formula; symmetry; system; functional; volume [Å³ per atom]; lab value
CsAs4O6Cl; P6/mmm; -; r2SCAN+rVV10; 18.8; -
AgAs2HSr2; P3m1, no. 156; -; r2SCAN; 23.8; -
LiCu9Zn7Al2; R3m; -; r2SCAN; 12.6; -
Br2PdSe6; P-1, no. 2; -; optB86b-vdW; 26.2; -
TlIrS2; R-3m; -; r2SCAN+rVV10; 20.1; -
BaO3Te; R3m, no. 160; -; PBE; 19.3; BaO3Te (P21/m): volume 18.76 Å³/atom (diffraction)
MoBeB4; P6/mmm; -; PBE; 8.1; -
AcCuPb; P63/mmc; -; PBEsol; 27.1; -
alpha-quartz O2Si; P3_221, no. 154; -; PBE0; 13.1; volume 12.56 Å³/atom (diffraction)
Ga2Se4Te; I4/m, no. 87; -; r2SCAN+rVV10; 25.8; -
AsCdSb7; Cm, no. 8; no spin; r2SCAN+rVV10; 28.3; -
F5NaSn2; P-1, no. 2; -; r2SCAN+rVV10; 15.6; F5NaSn2 (P42/nbc): volume 17.40 Å³/atom (diffraction)
Ba3Ga4Mg4; I4/mmm, no. 139; -; r2SCAN; 28.4; -
MnNiAsP; P3m1; -; r2SCAN; 14.1; -
Fe8NbZr3; R3m, no. 160; -; r2SCAN; 14.6; -
ScTe6Tm3; C2/m, no. 12; -; r2SCAN; 32.6; -
Li6BaZn2; P-3m1; -; r2SCAN; 22.6; -
Ba3Pb5S8; R-3m, no. 166; -; r2SCAN; 29.1; -
TeO2; Fdd2; -; r2SCAN; 16.0; TeO2 (P41212): volume 14.70 Å³/atom (diffraction)
Al3Ir4Zn; Im-3m, no. 229; -; PBEsol; 13.3; -
I6MgMn; R3, no. 146; -; r2SCAN+rVV10; 35.2; -
K2SnF6; P31c; -; r2SCAN; 16.2; -
In2La5Lu; Pmmm, no. 47; -; r2SCAN; 31.6; -
B4CNb2Sc; R-3m, no. 166; -; PBEsol; 9.8; -
TaOCl2; C2/m; -; r2SCAN; 21.1; -
BaNiO4Sr2; Immm, no. 71; -; r2SCAN+U+rVV10; 15.6; -
nevskite (BiSe); -; -; r2SCAN+rVV10; 30.1; BiSe (Fm-3m): volume 26.87 Å³/atom (diffraction)
MgS2; P-421m; -; r2SCAN; 20.6; -
MgHgSn2S4; I-42m; -; r2SCAN; 21.6; -
Pd2Se3Te4; R3, no. 146; -; r2SCAN+rVV10; 23.7; -
F5Hg3RhSe2; Cm, no. 8; -; r2SCAN+D4; 20.3; -
AgBr3; R-3m; -; vdW-DF3-opt2; 30.3; -